Computed values

[HSEsol] Al31Si16SbTe16 (space group P2): average volume per atom = 26.1 Å³/atom
[DFT-HSE06] Cu2Nb8O21 (space group C2/m): average volume per atom = 10.9 Å³/atom [expt.: volume 10.94 Å³/atom (223 K, diffraction)]
[r2SCAN+D4] rhombohedral Tb₂CBr₂ (space group R3̄m): average volume per atom = 24.2 Å³/atom
[DFT-r2SCAN] Ca2Rh3P3 (space group Immm): average volume per atom = 16.8 Å³/atom